rhombohedral Ba₃Lu₄O₉ [R32] was studied in r²SCAN, where its phonon frequency ω of the mode with the highest Raman intensity equals 158 cm^-1, its area percentage of the strongest Raman peak equals 14, its differential Raman cross section per unit volume of the strongest line equals 38 ×10⁻⁹ per cm per sr, its total Raman efficiency S_tot equals 260 ×10⁻⁹ per cm per sr and its average electronic dielectric constant equals 4.02.
Within r²SCAN, CaCu5-type LaCu₅ is found to have a phonon frequency ω of the mode with the highest Raman intensity of 133 cm^-1.
orthorhombic SrZnOSe [Cmc2₁] was studied in r²SCAN, where its phonon frequency ω of the mode with the highest Raman intensity equals 201 cm^-1, its area percentage of the strongest Raman peak equals 17, its differential Raman cross section per unit volume of the strongest line equals 32 ×10⁻⁹ per cm per sr, its total Raman efficiency S_tot equals 190 ×10⁻⁹ per cm per sr and its average electronic dielectric constant equals 4.60.
Within r2SCAN+rVV10 and r2SCAN, orthorhombic Cs₂Ag₂ZrTe₄ [C222] is found to have a phonon frequency ω of the mode with the highest Raman intensity of 158 cm^-1, an area percentage of the strongest Raman peak of 37, a differential Raman cross section per unit volume of the strongest line of 1400 ×10⁻⁹ per cm per sr, a total Raman efficiency S_tot of 3700 ×10⁻⁹ per cm per sr and an average electronic dielectric constant of 5.69.
rhombohedral Ca₂ZrSnO₆ [R3] was studied in r²SCAN, where its phonon frequency ω of the mode with the highest Raman intensity equals 532 cm^-1, its area percentage of the strongest Raman peak equals 18, its differential Raman cross section per unit volume of the strongest line equals 43 ×10⁻⁹ per cm per sr, its total Raman efficiency S_tot equals 240 ×10⁻⁹ per cm per sr and its average electronic dielectric constant equals 3.96.
Within r²SCAN, monoclinic LuYO₃ [C2] is found to have a phonon frequency ω of the mode with the highest Raman intensity of 383 cm^-1, an area percentage of the strongest Raman peak of 21, a differential Raman cross section per unit volume of the strongest line of 37 ×10⁻⁹ per cm per sr, a total Raman efficiency S_tot of 180 ×10⁻⁹ per cm per sr and an average electronic dielectric constant of 3.81.
hexagonal BaSb [P6̄m2] was studied in r2SCAN+rVV10 and r2SCAN, where its phonon frequency ω of the mode with the highest Raman intensity equals 117 cm^-1, its area percentage of the strongest Raman peak equals 100, its differential Raman cross section per unit volume of the strongest line equals 1e+06 ×10⁻⁹ per cm per sr, its total Raman efficiency S_tot equals 1e+06 ×10⁻⁹ per cm per sr and its average electronic dielectric constant equals 10.13.
Within r²SCAN, orthorhombic ordered Ga₀.₅Al₀.₅N [Pmc2₁] is found to have a phonon frequency ω of the mode with the highest Raman intensity of 581 cm^-1, an area percentage of the strongest Raman peak of 20, a differential Raman cross section per unit volume of the strongest line of 31 ×10⁻⁹ per cm per sr, a total Raman efficiency S_tot of 160 ×10⁻⁹ per cm per sr and an average electronic dielectric constant of 4.76. Experiment gives Ga0.5Al0.5N (alloy, P63mc) an electronic permittivity of 4.4 (film, in the basal plane, infrared ellipsometry).
Mg3HfZr2N6 [C2/m] was studied in r²SCAN, where its phonon frequency ω of the mode with the highest Raman intensity equals 648 cm^-1, its area percentage of the strongest Raman peak equals 78, its differential Raman cross section per unit volume of the strongest line equals 1300 ×10⁻⁹ per cm per sr, its total Raman efficiency S_tot equals 1700 ×10⁻⁹ per cm per sr and its average electronic dielectric constant equals 7.52.
Within r2SCAN+rVV10 and r2SCAN, monoclinic Ga₂(SO₄)(TeO₃)(OH)₂ [P2₁/m] is found to have a phonon frequency ω of the mode with the highest Raman intensity of 784 cm^-1, an area percentage of the strongest Raman peak of 16, a differential Raman cross section per unit volume of the strongest line of 140 ×10⁻⁹ per cm per sr, a total Raman efficiency S_tot of 870 ×10⁻⁹ per cm per sr and an average electronic dielectric constant of 3.22.
Within r2SCAN+rVV10 and r2SCAN, tetragonal AgInGeTe₄ [I4̄] is found to have a phonon frequency ω of the mode with the highest Raman intensity of 125 cm^-1, an area percentage of the strongest Raman peak of 27, a differential Raman cross section per unit volume of the strongest line of 29000 ×10⁻⁹ per cm per sr, a total Raman efficiency S_tot of 110000 ×10⁻⁹ per cm per sr and an average electronic dielectric constant of 11.16.
Within r2SCAN+rVV10 and r2SCAN, monoclinic NbS₂Br₂ [C2/m] is found to have a phonon frequency ω of the mode with the highest Raman intensity of 595 cm^-1, an area percentage of the strongest Raman peak of 37, a differential Raman cross section per unit volume of the strongest line of 1000 ×10⁻⁹ per cm per sr, a total Raman efficiency S_tot of 2800 ×10⁻⁹ per cm per sr and an average electronic dielectric constant of 5.45.
Within r2SCAN+rVV10 and r2SCAN, rhombohedral TlYSe₂ [R3̄m] is found to have a phonon frequency ω of the mode with the highest Raman intensity of 165 cm^-1, an area percentage of the strongest Raman peak of 82, a differential Raman cross section per unit volume of the strongest line of 570 ×10⁻⁹ per cm per sr, a total Raman efficiency S_tot of 690 ×10⁻⁹ per cm per sr and an average electronic dielectric constant of 7.36.
monoclinic AgAsO₂ [C2] was studied in r²SCAN, where its phonon frequency ω of the mode with the highest Raman intensity equals 775 cm^-1, its area percentage of the strongest Raman peak equals 27, its differential Raman cross section per unit volume of the strongest line equals 340 ×10⁻⁹ per cm per sr, its total Raman efficiency S_tot equals 1300 ×10⁻⁹ per cm per sr and its average electronic dielectric constant equals 4.05.
wurtzite GaN [P6₃mc] was studied in r²SCAN, where its phonon frequency ω of the mode with the highest Raman intensity equals 564 cm^-1, its area percentage of the strongest Raman peak equals 57, its differential Raman cross section per unit volume of the strongest line equals 76 ×10⁻⁹ per cm per sr, its total Raman efficiency S_tot equals 130 ×10⁻⁹ per cm per sr and its average electronic dielectric constant equals 5.42. Experiment gives it an electronic permittivity of 5.35 (hexagonal, 298 K).
monoclinic (H₃O)Al(H₅O₂)F₅·2H₂O [Pc] was studied in r2SCAN+rVV10 and r2SCAN, where its phonon frequency ω of the mode with the highest Raman intensity equals 3377 cm^-1, its area percentage of the strongest Raman peak equals 11, its differential Raman cross section per unit volume of the strongest line equals 13 ×10⁻⁹ per cm per sr, its total Raman efficiency S_tot equals 130 ×10⁻⁹ per cm per sr and its average electronic dielectric constant equals 2.02.